First-principles data

Within PBE+rVV10L, BaSrTi2O6 (BST 50/50) (space group Fm-3m, cubic) is found to have a calculated Eg^dir of 1.810 eV. In the lab, BaSrTi2O6 (alloy, Pm-3m) shows a smallest direct gap of 3.96 eV (film, optical transmittance). Within PBE, Pb6SSe5 (space group C2/m, monoclinic) is found to have a calculated Eg^dir of 0.445 eV. Within HSE06@PBE, Na2FI (space group R-3m, rhombohedral) is found to have a calculated Eg^dir of 2.684 eV. cubic perovskite lead(II) titanate was studied in TPSS, where its calculated Eg^dir equals 1.647 eV. Within HSE06@PBE, InGaAlN3 (space group Cmc21, orthorhombic) (external pressure of 10 GPa) is found to have a calculated Eg^dir of 2.877 eV. Pb2SbNbO6 (space group Pmm2, orthorhombic) (fixed Pb2SbVO6 cell) was studied in PBE (remark: doubtful: a control may not isolate what it is meant to, or may not be quite as described), where its calculated Eg^dir equals 1.511 eV. TiSiO4 (titanium orthosilicate) (space group I-4, tetragonal) was studied in PBE0, where its calculated Eg^dir equals 6.874 eV. Within WC, Rb12IClBr10 (space group C2/m, monoclinic) is found to have a calculated Eg^dir of 3.664 eV. W3MoO12 (space group Pmm2) (+2.25% biaxial strain in the (001) plane) was studied in HSE06@PBE, where its calculated Eg^dir equals 1.913 eV. LiNbO3 (lithium metaniobate) (space group C2/m, monoclinic) was studied in PBEsol, where its calculated Eg^dir equals 3.630 eV. Measurements on LiNbO3 (R3c) find a smallest direct gap of 4.12 eV (optical absorption). Within PBE0@PBE, zincblende zinc monosulfide (+1% biaxial (111) strain at constant perpendicular cell length) is found to have a calculated Eg^dir of 3.928 eV. In experiments on unstrained ZnS (zincblende, F-43m), the band gap is 3.8 eV (direct). Within HSE06@PBE, ordered In0.5Ga1.5O3 (space group Cm, monoclinic) (+2.25% [010] uniaxial strain) is found to have a calculated Eg^dir of 3.187 eV. As measured, In0.5Ga1.5O3 (alloy, monoclinic beta-Ga2O3 type (dominant), C2/m) has a band gap of 4.55 eV (film). Within PBE, Ga2AlP2As (space group P3m1) (-1.2% biaxial strain in the (0001) plane) is found to have a calculated Eg^dir of 1.332 eV. Within PBEsol, SrPbTi2O6 (space group P4/mmm) is found to have a calculated Eg^dir of 1.558 eV. Within LDA, ordered WSe0.5Te1.5 (space group P-3m1, trigonal) (external pressure of 4 GPa) is found to have a calculated Eg^dir of 0.850 eV. Within HSE06, a sheet of PtS2 (platinum disulphide) is found to have a calculated Eg^dir of 2.738 eV.